Computed values

compound, space group, case, functional, remark, result, experiment
RhCo3 intermetallic, P4/mmm, "(110) surface, 3.6-Å-thick slab", PBEsol+SOC, -, magnetization M 1.59 μB/atom, -
molybdenum ruthenium germanide (MoRuGe), P-6m2, "(11-20) surface, 8.4-Å-thick slab", DFT (r2SCAN), -, γ_surf 2.31 J/m2, -
stannite Cu2CdSiTe4, I-42m, "cobalt-for-cadmium substitution, site fraction 1/4", r²SCAN+rVV10, doubtful: it includes the strain energy of another functional's geometry, ΔE_sub 1.16 eV, -
half-Heusler ZrNiBi, -, -, DFT (PBEsol), -, heat of formation -0.37 eV per atom, -
VGeSb, P4/nmm, -, DFT (r2SCAN), -, density of states within about 0.2 eV of the Fermi energy 0.269 states/eV per atom, -
Se5S3, P1, -, r²SCAN+D3(BJ), -, average volume per atom 27.4 Å^3/atom, -
indium tin antimonide (InSnSb2), R-3m, "magnesium-for-indium substitution, site fraction 1/7", WC, -, density of states within about 0.4 eV of the Fermi energy 0.534 states/eV per atom, -
calcium tin sulfide (Ca2SnS4), Pbam, "(100) surface, 7.0-Å-thick slab", hybrid DFT (HSE06), -, nearest-neighbor distance averaged over all atoms 2.587 Å; slab thickness d between the centres of the outermost atoms 6.580 Å; minimum distance between any two atoms 2.438 Å, -
MgY2 intermetallic, P4/mmm, "lanthanum-for-yttrium substitution (13-fold site), site fraction 1/16", DFT (PBEsol), -, ΔE_sub 0.00 eV, -
uranium copper germanide (UCu2Ge2), I4/mmm, -, DFT (PBEsol), -, density of states within about 0.4 eV of the Fermi energy 1.381 states/eV per atom; DOS spin polarization near E_F 72.38 %; max. atomic spin moment m_s 2.140 μ_B, "ordered moment = 1.6 μB (ThCr2Si2 type, for U)"
Pb4SnS4Se, Cm, "neutral fluorine in an interstitial position, 30 atoms/cell", DFT (r2SCAN), -, maximum host-atom displacement 0.390 Å, -
ZnGa8Al2 intermetallic, Cmmm, "mercury-for-aluminum substitution, site fraction 1/6", DFT (PBEsol), doubtful: it relaxed to a cell whose proportions differ from the given one's by over 8%, ΔE_sub 0.19 eV, -
HfSe, P63/mmc, "neutral Se vacancy, 36-atom cell", DFT (r2SCAN), -, density of states within about 0.4 eV of the Fermi energy 0.357 states/eV per atom, -
BiNbO4, P-1, "Lu substituting for Bi (6-fold site), 1 in 4", revTPSS, -, calculated max. energy gap near E_F 2.753 eV; calculated ε(lowest unoccupied) − ε(highest occupied) 2.753 eV, "BiNbO4 (P-1): optical gap = 3.36 eV (at an unstated temperature, by diffuse reflectance, on a polycrystal)"
AsOF, Pna2_1, "neutral vacancy on the fluorine sublattice, 24 atoms/cell", B3PW91, doubtful, calculated max. energy gap near E_F 2.737 eV, -
titanium cobalt germanide (TiCoGe2), P4/nmm, "(100) surface, 3.7-Å-thick slab", DFT (r2SCAN), -, vacuum work function 4.61 eV, -
Fe3Al4 intermetallic, C2/m, "neutral vacancy on the iron sublattice (next to 8 Al and 4 Fe), 42 atoms/cell", DFT (PBEsol), -, average outward displacement of the defect's nearest neighbors -0.004 Å; maximum host-atom displacement 0.063 Å, -
ReI3 (rhenium triiodide), P2_1/m, "manganese-for-rhenium substitution (7-fold site), site fraction 1/6", hybrid DFT (HSE06), -, total magnetic moment per cell 0.000 μ_B; max. atomic spin moment m_s 3.576 μ_B, -
SrY4In5 intermetallic, P4/mmm, -, DFT (r2SCAN), -, lattice parameter a 3.821 Å; lattice constant c 19.00 Å; ρ_calc 6.088 g cm⁻³; nearest-neighbor distance averaged over all atoms 3.273 Å; minimum distance between any two atoms 3.235 Å, -
Cs2AuCuTeSe, P1, -, DFT (r2SCAN), -, shear modulus (VRH average) 5.28 GPa; aggregate Young's modulus Y (VRH) 14.08 GPa; Poisson's ratio (Voigt–Reuss–Hill average) 0.333; polycrystalline P-wave velocity 2.068 km/s; polycrystalline transverse sound velocity 1.036 km/s; Debye temperature from elastic constants 100.1 K, -
B2 RuAl, Pm-3m, -, MS-PBEl, -, density of states within about 0.4 eV of the Fermi energy 0.753 states/eV per atom, -
Ba3Au intermetallic, R-3m, "(11-20) surface, 9.2-Å-thick slab", DFT (PBEsol), -, γ_surf 0.45 J/m2, -
BaZnOS (barium zinc oxysulfide), Pca2_1, "(100) surface, 15.6-Å-thick slab", vdW-DF3-opt1, -, E_vac − E_VBM 4.48 eV, -
CuAl2AsSe2, I-4m2, "Sb substituting for Se, 1 in 10", DFT (r2SCAN), -, lattice parameter a 3.965 Å; lattice constant c 17.12 Å; average of the 4 shortest interatomic distances from the doping site 2.569 Å; per-atom volume change ΔV/V_0 1.814 %, -